DFT results

| Formula | Space group | System | Theory | Remark | Result | lab value |
|---|---|---|---|---|---|---|
| Ga3AlN4 | R-3m | +1.5% biaxial strain in the (0001) plane | PBE+D4 | - | calculated minimum direct energy gap 1.122 eV | Ga3AlN4 (alloy, P63mc): band gap = 3.95 eV (film, 106 nm, 300 K, spectroscopic ellipsometry) |
| PbI2 | - | free-standing 2D crystal | PBE | - | directionally averaged hole effective mass (harmonic mean) 1.148 m_0 | - |
| cubic perovskite ZrBaO3 | - | initially R3m | rigid-ion Morse (force field) | - | Hill-averaged shear modulus GH 104.3 GPa; Hill Young's modulus EH 262.3 GPa; C11 375.9 GPa; C12 82.81 GPa; C44 82.80 GPa; structural energy difference relative to the Pm-3m form 0.00 meV/atom | shear modulus = 97.2 GPa (polycrystal, 96% dense, 298 K), Young's modulus = 243 GPa |
| cubic perovskite CdRbCl3 | - | - | GW (G0W0@LDA) | - | calculated bandgap energy 3.67 eV | - |
| TiSiO4 | C2 | under biaxial strain of -1% in the (001) plane | HSE06+D3(BJ)-ATM | - | calculated bandgap energy 5.74 eV | - |
| VLi3O4 | Pmn21 | (001) biaxial strain, ε∥ = +1.5%, ε⊥ = 0 | r²SCANh | - | calculated minimum direct energy gap 5.306 eV | unstrained VLi3O4 (Pmn21): optical gap = 3.87 eV (single crystal, UV-visible transmission edge) |
| VBiPb2O6 | Pmm2 | - | PBE | doubtful | electron effective mass m* 2.34 m_0 | - |
| Ge2Si3C5 | R3m | - | TPSS | - | calculated minimum direct energy gap 2.979 eV | - |